Computed values

We ran revPBE on ordered In0.5Ga0.5Se (R3m, rhombohedral) and found that its calculated band gap is 0.42 eV.

We ran r2SCAN on TaSiC2 (P6_3mc, hexagonal) (at 9 GPa) and found that its cell volume per atom is 11.8 Å³/atom.

When LuScO3 (R3m) is calculated with MACE-MPA-0 (machine-learned potential) (remark: without LO-TO splitting), the highest Γ-point phonon frequency is 566 cm-1.

We ran PBE on Al3Mg (Cmmm, orthorhombic) and found that its calculated band gap is 0.00 eV.

We ran EAM (force field) on Al5Ag (C2/m, monoclinic) (remark: without LO-TO splitting) and found that its highest Γ-point phonon frequency is 293 cm-1.

When Ni6FeMn (P4/mmm, tetragonal) is calculated with LDA, the D(E) averaged from about 0.2 eV below to about 0.2 eV above E_F is 0.856 states/eV per atom, the spin polarization near the Fermi level is -21.06 % and the maximum spin magnetic moment on a single atom is 2.988 μB.

We ran PBEsol on V3Ti2HfN6 (C2/m, monoclinic) and found that its cell volume per atom is 9.3 Å³/atom.

We ran PBE+U on Hf4EuBa4S13 (I4/mmm, tetragonal) and found that its heat of formation is -2.13 eV per atom.

We ran PBEsol on antiperovskite GaCr3N (Pm-3m, cubic) and found that its D(E) averaged from about 0.2 eV below to about 0.2 eV above E_F is 1.002 states/eV per atom.

We ran rigid-ion Morse (force field) on theta-alumina (under biaxial strain of -1% in the (001) plane) and found that its cell volume per atom is 8.8 Å³/atom. When unstrained Al2O3 (C2/m) is measured, the volume is 9.37 Å³/atom (diffraction).

We ran HSE03 on strontium zirconate (SrZrO3) (Amm2, orthorhombic) (at 1.5 GPa) and found that its calculated E_g (direct) is 5.140 eV.

We ran PBEsol on Zr2HfLi (Pmm2, orthorhombic) (under uniaxial strain of +0.75% in the [001] direction) and found that its cell length a is 3.004 Å, its unit-cell parameter b is 5.043 Å, its lattice parameter c is 5.540 Å, its theoretical density is 7.278 g/cm^3, its average nearest-neighbor distance is 3.004 Å and its min. Li–1NN distance is 3.004 Å.